First-principles data

Within r2SCAN+rVV10, Sr2La4Bi3O2 (I4/mmm) is found to have a mean atomic volume of 29.7 A^3/atom.
Within r2SCAN, ZnNiY₄ (F-43m, no. 216) is found to have a mean atomic volume of 24.7 A^3/atom.
SnCa₅Se₆ (C2/m, no. 12) was studied in r2SCAN+rVV10, where its mean atomic volume equals 26.1 A^3/atom.
Within r2SCAN+rVV10, ErRbSeS (R3m, no. 160) is found to have a mean atomic volume of 27.8 A^3/atom.
Within r2SCAN+rVV10, RbKPb2Cl6 (Amm2) is found to have a mean atomic volume of 33.1 A^3/atom.
Within r2SCAN+rVV10, CrNaGeSe₃ (P2₁/m, no. 11) is found to have a mean atomic volume of 22.6 A^3/atom.
Within r2SCAN, Ag₃Ca₆N (P2₁/c, no. 14) is found to have a mean atomic volume of 26.9 A^3/atom.
PdHgRbCl₅ (C2/c, no. 15) was studied in r2SCAN+rVV10, where its mean atomic volume equals 28.1 A^3/atom.
Within r2SCAN, MgOHF (P2₁2₁2₁, no. 19) is found to have a mean atomic volume of 8.7 A^3/atom. In the lab, MgOHF (Pnma) shows a volume of 9.10 Å³/atom (diffraction).
CrBaO₄ (I4₁/a, no. 88) was studied in r2SCAN, where its mean atomic volume equals 15.7 A^3/atom. In the lab, CrBaO4 (Pnma) shows a volume of 15.38 Å³/atom (diffraction).
Within r2SCAN, InCa₄GeN₂ (Amm2, no. 38) is found to have a mean atomic volume of 20.7 A^3/atom.
Within r2SCAN, AlZnNi₂ (P4/mmm, no. 123) is found to have a mean atomic volume of 11.7 A^3/atom.